Calculated properties

When SrYNaSe3 (No. 63) is calculated with PET-OMAD-S (machine-learned potential), the lowest zone-center optical phonon frequency (negative if imaginary) is 28.58 cm-1. When Na5CuAs2 (No. 166) is calculated with MACE-MPA-0 (machine-learned potential), the compression modulus is 30 GPa. We ran r2SCAN meta-GGA on Y6NiGe2 (No. 189) and found that its density of states N(E) averaged over approximately EF ± 0.2 eV is 1.327 states/eV per atom. We ran r²SCAN0 on CaTi2O5 (No. 2) (using the CaGe2O5 cell parameters) and found that its theoretical smallest direct gap is 5.772 eV and its median optical transition energy E_med is 10.07 eV. When Nd2NiO4 (I4/mmm) is calculated with HSE06 hybrid DFT, the largest atomic spin magnetic moment is 2.753 μ_B. When Nd2NiO4 (P42/ncm) is measured, the ordered moment is 3.2 μB (for Nd, at 1.5 K, by neutron diffraction, on a polycrystal). When Lu6In2O (Fm-3m) is calculated with DFT (PBEsol), the mean atomic volume is 22 A^3/atom. When V8Cd (No. 139) is calculated with PET-MAD-S 1.6 (machine-learned potential), the mean atomic volume is 14 A^3/atom. When Co3V4O6F6 (C2) is calculated with PBE+U, the mean atomic volume is 14 A^3/atom. We ran HLE17 on Ca2WInO6 (Fm-3m) (on the lattice of Ba2WInO6) (remark: doubtful: the average over energy may be far from the value at the Fermi level itself, and can even change the other way) and found that its density of states N(E) averaged over approximately EF ± 0.2 eV is 0.854 states/eV per atom. We ran B3PW91 on K2Au2TiSe4 (C222) (on the lattice of K2Ag2TiSe4) and found that its theoretical bandgap is 1.9 eV. When YCl3 (No. 59) is calculated with HSE06+BSE, the binding energy E_bind of the lowest momentum-direct exciton is 1.223 eV, the energy of the first bright exciton is 4.252 eV, the energy at which optical absorption first reaches 10 per micrometre is 4.129 eV, the reflectance (589 nm) is 9.798 % and the refractive index at a wavelength of 589 nm is 1.911. We ran MACE-MPA-0 (machine-learned potential) on Hg7Se5Te2 (No. 160) and found that its compression modulus is 39 GPa. When CoPt7Si2 (No. 139) is calculated with SOGGA (remark: doubtful: it includes the strain energy of another functional's geometry), the formation enthalpy is -0.5 eV/atom. We ran DFT-LDA on Mg2BeCd2HgSe6 (No. 6) and found that its theoretical smallest direct gap is 0.887 eV. We ran DFT (PBEsol) on NbCo3NiAg (No. 160) (at p = 6 GPa) and found that its mean atomic volume is 12 A^3/atom. When AlSb (Pa-3) is calculated with r2SCAN meta-GGA, the theoretical smallest direct gap is 0.318 eV. When AlSb (F-43m) is measured, the smallest direct gap is 2.22 eV. When CaZn3O4 (Cm) (P1 order with 46% unlike pairs) is calculated with vdW-DF, the mean atomic volume is 14 A^3/atom. When Sn3Zn2SeTe4 (No. 160) is calculated with DFT (PBEsol), the mean atomic volume is 27 A^3/atom. When Y4Rh3Pt (P4/mmm) (+1% biaxial strain in the (110) plane) is calculated with r2SCAN meta-GGA, the lattice strain perpendicular to the (110) planes is -1.084 %. We ran r2SCAN meta-GGA on Co5Al3 (No. 156) (remark: doubtful) and found that its lowest zone-center optical phonon frequency (negative if imaginary) is 45.23 cm-1. When LaAu2Zn2 (I4/mmm) is calculated with MACE-MPA-0 (machine-learned potential), the single-crystal elastic constant C44 is 25.07 GPa, the Poisson's ratio from the Hill-averaged bulk and shear moduli is 0.412, the polycrystalline longitudinal elastic wave velocity vl is 3.039 km/s, the transverse acoustic velocity vT in polycrystalline form is 1.176 km/s and the θD from the mean sound velocity is 143.4 K. We ran EV93 on SrCa2As2 (No. 164) and found that its direction-averaged hole mass mh (harmonic mean) is 0.666 m0. We ran r²SCAN+rVV10 on Sc2Rh4SnGe (P4/nmm) (remark: doubtful) and found that its density of states N(E) averaged over approximately EF ± 0.4 eV is 0.298 states/eV per atom. When MnRhP (P-62m) is calculated with r2SCAN meta-GGA, the magnetic moment per atom is 1.1 μ_B/atom. In experiments on MnRhP (P-62m), the saturation moment per atom is 1.067 μB (single crystal, 2 K, SQUID magnetometry).